Calculated properties

Task: estimate the HSE result for cubic PtSi₂ (Fm3̄m, cubic).
Answer: cell volume per atom 15.8 Å³/atom

Task: estimate the HSE result for CaO2 (Immm).
Answer: cell volume per atom 12.8 Å³/atom

Task: estimate the HSE result for tetragonal ordered Sn₀.₁₂₅Ge₀.₇₅Si₀.₁₂₅ (I4̄, tetragonal) ((001) biaxial strain, ε = +3%).
Answer: cell volume per atom 24.7 Å³/atom

Q: What does DFT-LDA give for monoclinic Na₂HOBr (P2₁/m, monoclinic)?
A: The cell volume per atom is 15.3 Å³/atom.

Task: estimate the r²SCAN result for orthorhombic PbGe₃Si (Imm2, orthorhombic) (uniaxial strain ∥ [010]: -1.5%).
Answer: cell volume per atom 25.3 Å³/atom

When WS2 (P63/mmc) at ambient pressure is measured, the volume is 17.68 Å³/atom (diffraction).
Task: estimate the r2SCAN+D3(BJ) result for 2H-WS2 (P63/mmc) (at 6 GPa).
Answer: cell volume per atom 16.5 Å³/atom

Task: estimate the PET-OMat-S+D3(BJ) (machine-learned potential) result for hexagonal PdO₂ (palladium(IV) oxide) (P6₃mc, hexagonal) ((0001) biaxial strain, ε = +1%).
Answer: cell volume per atom 11.7 Å³/atom

Task: estimate the HSE result for tetragonal ScGeS (P4/nmm, tetragonal).
Answer: cell volume per atom 18.1 Å³/atom

Q: What does SOGGA give for La2HfZn3In6 (C2/m)?
A: The cell volume per atom is 22.2 Å³/atom.

Q: What does r2SCAN+D3(BJ) give for RbTaF3 (Pm-3m) (remark: doubtful: the cells may be in different spin or electronic states, so their differences needn't come from the stated change)?
A: The cell volume per atom is 15.8 Å³/atom.

Q: What does GGA-PBEsol give for tetragonal Ba₂CaRuSe₆ (I4/m, tetragonal)?
A: The cell volume per atom is 26.6 Å³/atom.

Task: estimate the HISS+SOC result for orthorhombic Ta₂NbPd₆Al₃ (Cmmm, orthorhombic).
Answer: cell volume per atom 15.0 Å³/atom

Task: estimate the r²SCAN result for tetragonal TiTa₂Sb (P4₂/mmc, tetragonal).
Answer: cell volume per atom 18.1 Å³/atom

Q: What does GGA-PBEsol give for monoclinic Sr₄SnPbO₈ (C2/m, monoclinic)?
A: The cell volume per atom is 15.4 Å³/atom.

Q: What does DFT-LDA give for ZrTiPt2Si2 (P-4m2) (-4.5% biaxial strain in the (001) plane)?
A: The cell volume per atom is 16.7 Å³/atom.

Q: What does LDA+SOC give for tetragonal CsCuC₂ (P4/mmm, tetragonal)?
A: The cell volume per atom is 25.9 Å³/atom.

Q: What does optPBE-vdW give for tetragonal HfPdCu (I4mm, tetragonal)?
A: The cell volume per atom is 16.4 Å³/atom.

As measured, CaCuSb (P63/mmc) has a volume of 23.29 Å³/atom (diffraction).
Task: estimate the HISS result for hexagonal CaCuSb (P6₃/mmc, hexagonal).
Answer: cell volume per atom 23.7 Å³/atom

Task: estimate the SevenNet-l3i5 (machine-learned potential) result for rhombohedral Ga₃Al₂N₄Sb (R3m, rhombohedral).
Answer: cell volume per atom 13.7 Å³/atom

Q: What does MS-B86bl give for tetragonal AlY₂Sc (P4/mmm, tetragonal)?
A: The cell volume per atom is 26.9 Å³/atom.

Q: What does r²SCAN give for RaS (P63/mmc)?
A: The cell volume per atom is 35.6 Å³/atom.

Q: What does PET-OMat-S (machine-learned potential) give for trigonal Ru₃AlNi₂ (P3m1, trigonal)?
A: The cell volume per atom is 12.9 Å³/atom.

Q: What does GGA-PBEsol give for W4V2CN (P-3m1)?
A: The cell volume per atom is 12.8 Å³/atom.

Q: What does r²SCAN give for trigonal Cu₂ZrAs₂ (P3̄m1, trigonal)?
A: The cell volume per atom is 17.1 Å³/atom.

Task: estimate the rev-vdW-DF2 result for NaIn2GaI4 (P2/m).
Answer: cell volume per atom 38.6 Å³/atom

Task: estimate the HSE result for hexagonal ScAgAl (P6̄m2, hexagonal).
Answer: cell volume per atom 19.0 Å³/atom

When unstrained SiC (27-layer polytype, R3m) is measured, the volume is 10.34 Å³/atom (diffraction).
Task: estimate the non-SCC DFTB (tight binding) result for SiC (P3m1) (-3% uniaxial strain along [11-20]).
Answer: cell volume per atom 10.3 Å³/atom

Q: What does GGA-PBEsol give for rhombohedral In₂Al₃P₂Sb₃ (R3m, rhombohedral) (under an applied pressure of 0.5 GPa)?
A: The cell volume per atom is 27.3 Å³/atom.

Q: What does r2SCAN+SOC give for orthorhombic Sc₄As₃S (Cmmm, orthorhombic) ((001) biaxial strain, ε = +2%)?
A: The cell volume per atom is 20.4 Å³/atom.

Q: What does rev-vdW-DF2 give for trigonal B₃N₂Sb (P3m1, trigonal)?
A: The cell volume per atom is 10.3 Å³/atom.

Task: estimate the GGA-PBEsol result for cubic Mg₂NiCu (Fm3̄m, cubic).
Answer: cell volume per atom 14.3 Å³/atom

Q: What does MACE-MPA-0 (machine-learned potential) give for rhombohedral Zr₆AlC (R3̄, rhombohedral)?
A: The cell volume per atom is 19.9 Å³/atom.